Simulation summary

We ran PBEsol on monoclinic IrCoGeSi in P2₁, #4 (remark: doubtful: the average over energy may be far from the value at the Fermi level itself, and can even change the other way) and found that its electronic DOS in a window of about ±0.2 eV centered on the Fermi energy is 0.307 states/eV per atom. We ran PET-OMAD-S (machine-learned potential) on Cd2SeTe in R3m (+2% biaxial strain in the (0001) plane, other dimensions held) (remark: without LO-TO splitting) and found that its highest optical phonon frequency at Γ is 164 1/cm. We ran HSEsol on a sheet of SbInSeTe2 (on the lattice of SbBiSeTe2) (remark: doubtful) and found that its electron affinity is 4.47 eV. Experimentally, Au (Fm-3m) has a longitudinal speed of sound of 3.24 km/s (polycrystal, 295 K), a transverse speed of sound of 1.2 km/s (approximate) and a Debye temperature of 165 K (low-temperature value). We ran PET-MAD-S 1.6 (machine-learned potential) on Au in Fm-3m and found that its longitudinal wave speed c_L in a polycrystal is 2.833 km/s, its polycrystalline transverse sound velocity is 1.097 km/s and its elastic Debye temperature θ_D is 141.7 K. When monoclinic Ta₂VC₃ in C2/c, #15 is calculated with r²SCAN, the electronic DOS in a window of about ±0.4 eV centered on the Fermi energy is 0.421 states/eV per atom. When MgZn2S3 in P3m1 is calculated with PBEsol, the lattice constant a is 3.850 Å, the c lattice constant is 9.479 Å, the ρ_calc is 3.428 g/cm^3 and the average nearest-neighbor distance is 2.337 Å. We ran LDA on monoclinic TiPdNi₂Si₄ in Pm, #6 (biaxial ε_∥ = -3%, (001) plane) and found that its lattice constant a is 5.470 Å, its lattice constant b is 2.865 Å, its c lattice constant is 6.555 Å, its ρ_calc is 6.208 g/cm^3, its average nearest-neighbor distance is 2.344 Å and its distance from titanium to the closest atom in its first coordination shell is 2.483 Å. When trigonal InScN₂ in P3m1, #156 is calculated with PBE, the mean electronic dielectric constant ε_∞ is 6.730 and the n_∞ (orientational average) is 2.594.